Simulation summary

We ran r2SCAN on Al3GaO6 (space group Cm) (-3% biaxial strain parallel to (010)) and found that its volume is 9.3 Å³ per atom.
We ran LDA on w-boron nitride (under uniaxial strain of +1.2% in the [1-100] direction) and found that its computed band gap is 5.02 eV. Experimentally, unstrained BN (phase not stated) has a band gap of 6.4 eV (300 K, indirect).
When LaGd3S6 (space group P3m1) is calculated with MACE-MPA-0 (machine-learned potential), the shear modulus (Hill average) is 17.58 GPa, the Young's modulus (Hill average) is 48.41 GPa, the elastic constant C11 is 96.12 GPa, the elastic constant C12 is 61.73 GPa, the elastic constant C13 is 53.97 GPa and the elastic constant C33 is 70.47 GPa.
We ran r2SCAN on WMoAl10 (space group P312) (under 4 GPa pressure) and found that its change in volume is -2.731 %.
When Sn3PtS8 (space group R-3m) ((0001) biaxial strain, ε_∥ = +1.6%, ε_⊥ = 0) is calculated with vdW-DF, the lowest optical phonon at the zone centre (negative if imaginary) is 66.69 cm⁻¹.
We ran optB88-vdW on SbTaC2 (space group P3m1) and found that its density of states within about 0.4 eV of the Fermi level is 0.244 states/eV per atom.
When Ga6PAs4Sb (space group R3) is calculated with PET-OMAD-S (machine-learned potential), the shear modulus (Hill average) is 35.96 GPa, the Young's modulus (Hill average) is 90.34 GPa, the elastic constant C11 is 115.0 GPa, the elastic constant C12 is 43.53 GPa, the elastic constant C13 is 26.07 GPa and the elastic constant C33 is 133.9 GPa.
When AuCs (space group Pm-3m) is calculated with PBE, the volume is 42.1 Å³ per atom. When AuCs (Pm-3m) is measured, the volume is 38.60 Å³/atom (293 K, diffraction).
We ran PBE0@PBE on BeZnO2 (space group P3m1) and found that its computed band gap is 4.69 eV.
When GeTaCSn (space group P3m1) is calculated with PET-OMat-S (machine-learned potential) (remark: without LO-TO splitting), the highest zone-center phonon frequency is 638 cm⁻¹.
When Ge2SiN4 (space group I-42d) (-1.2% biaxial strain in the (001) plane) is calculated with PBEsol, the strain normal to the (001) plane is 1.373 %.
When HfZr2SiO8 (space group P-4m2) is calculated with PBE, the density is 6.537 g/cm³, the mean distance to the nearest neighbour is 1.989 Å, the lattice constant a is 3.499 Å, the lattice constant c is 10.73 Å and the mean distance from the Si site to its 8 nearest neighbours is 2.170 Å.
When Au4CuAgSn6 (space group P3m1) (under uniaxial strain of +0.5% in the [0001] direction) is calculated with PBEsol, the volume is 21.8 Å³ per atom.
We ran r2SCAN on InC (space group Fm-3m) (lattice fixed to that of InN) and found that its elastic constant C44 is 63.35 GPa, its Poisson's ratio (Hill average) is 0.327, its longitudinal speed of sound in a polycrystal is 6.140 km/s, its transverse speed of sound in a polycrystal is 3.111 km/s and its elastic Debye temperature is 445.4 K.
We ran PET-OMat-S (machine-learned potential) on CsCl-type ruthenium monosilicide (space group Pm-3m) (+2% biaxial strain parallel to (001)) and found that its volume is 13.0 Å³ per atom.
When Ba2ZrTiO6 (space group Fm-3m) is calculated with HSEsol, the computed band gap is 3.71 eV. In the lab, Ba2ZrTiO6 (alloy, Pm-3m) shows a band gap of 3.3 eV (diffuse reflectance).